First-principles data

We ran PBEsol on HfCo₂Ga (Fm3̄m) (-3% strain along [111], no Poisson relaxation) and found that its D(E) averaged from about 0.2 eV below to about 0.2 eV above E_F is 0.466 states/eV per atom, its ⟨v_F⟩ is 3.303 10⁵ m/s, its spin polarization near the Fermi level is 49.84 %, its largest single-site spin moment (m_max) is 0.542 μ_B, its strain-induced change in total energy is 13.32 meV atom⁻¹ and its σ_uniaxial (tensile > 0) is -11.29 GPa. We ran PET-OMat-S (machine-learned potential) on cesium hexachloroplumbate(IV) (Cs₂PbCl₆) (P3̄m1) and found that its atomic volume is 36 Å³/atom. As measured, Cs2PbCl6 (Fm-3m) has a volume of 31.39 Å³/atom (diffraction). When Pd₂Ga₂Al (P3̄m1) is calculated with GAM, the D(E) averaged from about 0.2 eV below to about 0.2 eV above E_F is 0.266 states/eV per atom. We ran PBEsol on YPd₃Al₂ (P6/mmm) and found that its bulk modulus is 137 GPa. When BaAgGa₃ (I4mm) ((001)-plane biaxial strain: +2.4%) is calculated with r²SCAN+D3(BJ), the atomic volume is 23 Å³/atom. We ran r2SCAN on CoAu₃ (R3̄m) (remark: without LO-TO splitting) and found that its highest optical phonon frequency at Γ is 226 cm⁻¹. We ran PBEsol on Cd3Hg2Se2Te3 (R3m) and found that its formation energy is -0.3 eV atom⁻¹. When Al₄N₃P (Cm) is calculated with PBEsol, the formation energy is -1.0 eV atom⁻¹.